First-principles data

| compound | symmetry | system | method | remark | result | observed |
|---|---|---|---|---|---|---|
| Y₂IrCoZn | Imm2, No. 44 | - | PBEsol | - | calculated energy band gap 0.0 eV | - |
| A-type lanthanum(III) oxide | - | - | r²SCAN | - | atomic volume 16 Å³/atom | La2O3 (Ia-3): volume = 18.62 Å³/atom (diffraction) |
| sodium orthothioborate | C2/c, No. 15 | Cl atom occupying a S lattice site (Cl_S) (site 2 of 2), substitution level 1/12 | HSE06 | - | a-axis length 12.10 angstrom; lattice constant b 6.669 angstrom; c 8.540 angstrom; average distance from the impurity site to its closest neighbour 2.754 angstrom; change in average atomic volume 2.224 % | - |
| TiTa2Si2 | P4/mbm | Sb substituting for Si, 1 in 12 | r2SCAN+SOC | - | substitutional energy 2.8 eV | - |
| Ag5Al | P4/mmm | neutral Al vacancy, 24-atom cell | AM05 | doubtful | electronic density of states near the Fermi level (within about 0.4 eV) 0.311 states/eV per atom | - |
| Mg₅Zn₄ | I4/mmm, No. 139 | - | PET-MAD-S 1.6 (machine-learned potential) | - | stiffness matrix element C44 23.51 GPa; isotropic Poisson ratio (VRH) 0.351; longitudinal sound velocity vl (polycrystalline) 4.340 km s⁻¹; polycrystalline transverse sound velocity 2.081 km s⁻¹; Debye temperature derived from elastic moduli 265.5 K | - |
| PtNi2Ga | I-4m2 | (100) surface, 7.5 Å film | optB88-vdW | - | electronic density of states near the Fermi level (within about 0.2 eV) 1.280 states/eV per atom | - |
| In5Ga3Te4Se4 | Cm | sheet, 2 layers | mBEEF | doubtful | CBM depth below vacuum 4.4 eV | - |
| Ba₂Cu₂Cd₂S₅ (1 0 0) surface | C2/m, No. 12 | 6.6 Å thick layer | BEEF-vdW | doubtful: it includes the strain energy of another functional's geometry | surface energy γ 0.5 J/m² | - |
| ordered Zr₀.₅Ti₀.₅SnSe₄ | P3m1, No. 156 | Bi atom occupying a Sn lattice site (Bi_Sn) (site 2 of 2), substitution level 1/6 | LDA | doubtful: it includes the strain energy of another functional's geometry | substitutional energy 1.0 eV | - |
| Mg₃RhAg₂ | P4/mmm, No. 123 | In atom occupying a Mg lattice site (In_Mg) (13-fold site), substitution level 1/12 | r2SCAN+rVV10 | - | electronic density of states near the Fermi level (within about 0.4 eV) 0.272 states/eV per atom | - |
| InAl2P3 | P3m1 | neutral P vacancy (site 4 of 6), 48-atom cell | AM05 | doubtful: the moment doesn't fit the electron count, so bands are partly filled on this k-mesh | total spin magnetic moment of the cell 0.556 Bohr magnetons; maximum local spin moment 0.059 Bohr magnetons | - |
| Sc₂RuCo (1 1 0) surface | P4/mmm, No. 123 | 4.4 Å thick layer | r²SCAN | - | magnetic moment per atom 0.3 μ_B/atom | - |
| BaAl₂Te₄ (1 0 1) surface | P4/nbm, No. 125 | 13.1 Å thick layer | HISS | - | calculated energy band gap 2.7 eV | - |
| BaRh₆Ge₄ | P6̄m2, No. 187 | neutral Rh vacancy (V_Rh) (12-fold site), 33-atom supercell, referenced to the pure elements | PBEsol | - | energy of formation 1.0 eV | - |
| Mg₂YIn₃ | Cmmm, No. 65 | - | r²SCAN | - | atomic volume 24 Å³/atom | - |